{"compound": "LaPb3", "space_group": "Pm-3m", "method": "SCAN", "volume [Å³/atom]": 30, "lab value": "volume = 30.16 Å³/atom (diffraction)"}
{"compound": "PbCuOS", "space_group": "Pmmm, orthorhombic", "method": "GGA-PBE", "volume [Å³/atom]": 18}
{"compound": "PbZrS2F2", "space_group": "P4mm, tetragonal", "method": "SevenNet-0 (machine-learned potential)", "volume [Å³/atom]": 17}
{"compound": "CrMnO4", "space_group": "Cmmm, orthorhombic", "method": "GGA-PBE", "volume [Å³/atom]": 9, "lab value": "CrMnO4 (Cmcm): volume = 12.84 Å³/atom (298 K, diffraction)"}
{"compound": "SnSiGe2", "space_group": "I-42d, tetragonal", "system": "biaxially strained by -3% in the (001) plane", "method": "GFN1-xTB (tight binding)", "volume [Å³/atom]": 24}
{"compound": "Ti5VO10", "space_group": "Amm2", "method": "GGA-PBEsol", "volume [Å³/atom]": 11}
{"compound": "alpha-LiAlO2", "system": "uniaxially strained by +2.4% along [1-100]", "method": "vdW-DF-C09", "volume [Å³/atom]": 8, "lab value": "unstrained LiAlO2 (P41212): volume = 10.52 Å³/atom (diffraction)"}
{"compound": "GaAlSb2", "space_group": "P3m1, trigonal", "method": "PET-OMAD-S (machine-learned potential)", "volume [Å³/atom]": 29}
{"compound": "MnNiO2", "space_group": "P2/m, monoclinic", "method": "rigid-ion Morse (force field)", "volume [Å³/atom]": 10}
{"compound": "Mn2VPb2O8", "space_group": "P21/m, monoclinic", "method": "PBE+U", "volume [Å³/atom]": 16}
{"compound": "orthorhombic tridymite (SiO2)", "space_group": "C2221, orthorhombic", "system": "biaxially strained by +1% in the (001) plane", "method": "non-SCC DFTB (tight binding)", "volume [Å³/atom]": 14, "lab value": "unstrained SiO2 (C2221): volume = 15.08 Å³/atom (diffraction)"}
{"compound": "AuAg2In", "space_group": "Fm-3m, cubic", "system": "3 GPa", "method": "GGA-PBE", "volume [Å³/atom]": 18}
{"compound": "SrNiPO5", "space_group": "C2, monoclinic", "method": "PBE+U", "volume [Å³/atom]": 14}
{"compound": "MgInAlO4", "space_group": "R3m", "system": "+2.4% uniaxial strain along [0001]", "method": "SevenNet-l3i5 (machine-learned potential)", "volume [Å³/atom]": 12}
{"compound": "Ge2Si3", "space_group": "R3m", "method": "PET-MAD-S 1.6 (machine-learned potential)", "volume [Å³/atom]": 21}
{"compound": "ZrHfO4", "space_group": "C2, monoclinic", "method": "GGA-PBEsol", "volume [Å³/atom]": 30}
{"compound": "Y2O3", "space_group": "P21/m, monoclinic", "system": "biaxially strained by -0.75% in the (010) plane", "method": "MACE-MPA-0 (machine-learned potential)", "volume [Å³/atom]": 14, "lab value": "unstrained Y2O3 (Ia-3): volume = 14.91 Å³/atom (diffraction)"}
{"compound": "LiCu3In2", "space_group": "P-3m1", "method": "MACE-MPA-0 (machine-learned potential)", "volume [Å³/atom]": 19}
{"compound": "Sr2MnBiO6", "space_group": "Fm-3m", "method": "PET-OMat-S (machine-learned potential)", "volume [Å³/atom]": 14}
{"compound": "GeSi4C5", "space_group": "I-4, tetragonal", "system": "uniaxially strained by -3% along [110]", "method": "GGA-PBEsol", "volume [Å³/atom]": 11}
{"compound": "Cd7ZnS4Te4", "space_group": "R3m, rhombohedral", "system": "uniaxially strained by +1% along [0001]", "method": "GGA-PBEsol", "volume [Å³/atom]": 29}
{"compound": "NaGaSi2O6", "space_group": "C2/c", "system": "+0.75% uniaxial strain along [010]", "method": "GGA-PBE", "volume [Å³/atom]": 11, "lab value": "unstrained NaGaSi2O6 (C2/c): volume = 10.40 Å³/atom (145 K, diffraction)"}
{"compound": "Ru5CuAl6", "space_group": "Cmmm, orthorhombic", "system": "uniaxially strained by -1.2% along [001]", "method": "GGA-PBEsol", "volume [Å³/atom]": 13}
{"compound": "Pb2ZrTiO6", "space_group": "P4mm, tetragonal", "method": "DFT-LDA", "volume [Å³/atom]": 13}
{"compound": "InScAl2Se6", "space_group": "Cm, monoclinic", "method": "r²SCAN", "volume [Å³/atom]": 24}
{"compound": "Sr2CuTeO6", "space_group": "I4/m, tetragonal", "method": "MACE-MPA-0 (machine-learned potential)", "volume [Å³/atom]": 13, "lab value": "volume = 12.49 Å³/atom (diffraction)"}
{"compound": "TiPdZn2", "space_group": "Fm-3m, cubic", "system": "uniaxially strained by +0.8% along [110]", "method": "AM05", "volume [Å³/atom]": 14}
{"compound": "PbBr2", "space_group": "Cmce, orthorhombic", "method": "rev-vdW-DF2", "remark": "doubtful: a label or description may not fit the structure that was computed", "volume [Å³/atom]": 36, "lab value": "PbBr2 (Pnma): volume = 30.34 Å³/atom (diffraction)"}
{"compound": "Mn2SnMoO7", "space_group": "Cm", "system": "-1% biaxial strain in the (001) plane", "method": "DFT-LDA", "volume [Å³/atom]": 13}
{"compound": "wurtzite CuI", "method": "GGA-PBE", "volume [Å³/atom]": 28, "lab value": "volume = 28.51 Å³/atom (diffraction)"}
{"compound": "V2AsO5", "space_group": "I41/amd, tetragonal", "method": "PBE+U", "volume [Å³/atom]": 13}
{"compound": "InGaSSe", "space_group": "P-6m2, hexagonal", "system": "uniaxially strained by -2% along [0001]", "method": "DFT-LDA", "volume [Å³/atom]": 24}